{"formula": "Mg2Pd3Sb", "sg": "No. 164", "xc": "r2SCAN meta-GGA", "volume [Å³/atom]": 16.6}
{"formula": "ordered Sn0.8Ge0.2Te", "sg": "No. 79", "xc": "GGA-PBEsol", "volume [Å³/atom]": 30.2}
{"formula": "CeAgGe", "sg": "No. 186", "xc": "r2SCAN meta-GGA", "volume [Å³/atom]": 23.2, "experiment": "volume = 22.98 Å³/atom (diffraction)"}
{"formula": "CsK2Br3", "sg": "No. 71", "xc": "PET-OMat-S (machine-learned potential)", "volume [Å³/atom]": 42.2}
{"formula": "MgPt4Ni4", "sg": "No. 139", "xc": "GGA-PBEsol", "volume [Å³/atom]": 13.1}
{"formula": "SrWF6", "sg": "No. 5", "xc": "vdW-DF2", "volume [Å³/atom]": 17.6}
{"formula": "ordered V2NbMo0.5W0.5Te8", "sg": "No. 38", "xc": "r²SCAN+rVV10", "volume [Å³/atom]": 26.2}
{"formula": "Cu2HgGeSSe3", "sg": "No. 8", "xc": "r2SCAN meta-GGA", "volume [Å³/atom]": 22.4}
{"formula": "Ni4Al", "sg": "I4/m", "xc": "r2SCAN meta-GGA", "volume [Å³/atom]": 10.9}
{"formula": "AuCuIn2Sn4", "sg": "No. 10", "xc": "GGA-PBEsol", "volume [Å³/atom]": 24.3}
{"formula": "LaRuRhSiP", "sg": "No. 5", "xc": "GGA-PBEsol", "volume [Å³/atom]": 16.8}
{"formula": "MoIr2Co", "sg": "No. 40", "xc": "HSE06 hybrid DFT", "volume [Å³/atom]": 13.2}
{"formula": "ZrPt8", "sg": "No. 12", "xc": "GGA-PBEsol", "volume [Å³/atom]": 15.4}
{"formula": "Hf12IrPt3", "sg": "No. 202", "xc": "PET-MAD-S 1.6 (machine-learned potential)", "volume [Å³/atom]": 19.4}
{"formula": "NbW", "sg": "No. 38", "xc": "GGA-PBEsol", "volume [Å³/atom]": 16.5}
{"formula": "CsS", "sg": "No. 189", "xc": "GGA-PBEsol", "volume [Å³/atom]": 38.3, "experiment": "CsS (Immm): volume = 43.97 Å³/atom (diffraction)"}
{"formula": "RbNaCdO2", "sg": "No. 15", "xc": "MACE-MPA-0 (machine-learned potential)", "volume [Å³/atom]": 19.0}
{"formula": "Zr6PdIn", "sg": "No. 139", "xc": "GGA-PBEsol", "volume [Å³/atom]": 21.0}
{"formula": "Nb7Ir6", "sg": "R-3m", "xc": "GGA-PBEsol", "volume [Å³/atom]": 16.2}
{"formula": "Co2Ni3", "sg": "No. 166", "xc": "MEAM (force field)", "volume [Å³/atom]": 11.0}
{"formula": "Nb8Pb", "sg": "No. 139", "xc": "SevenNet-0 (machine-learned potential)", "volume [Å³/atom]": 18.9}
{"formula": "CaRh3Ge2", "sg": "No. 191", "xc": "PET-OMAD-S (machine-learned potential)", "volume [Å³/atom]": 16.7}
{"formula": "SrPdIn4", "sg": "Cmcm", "xc": "r2SCAN meta-GGA", "volume [Å³/atom]": 24.7}
{"formula": "LaRhGa4Si2", "sg": "P4/mmm", "xc": "HISS", "volume [Å³/atom]": 18.0}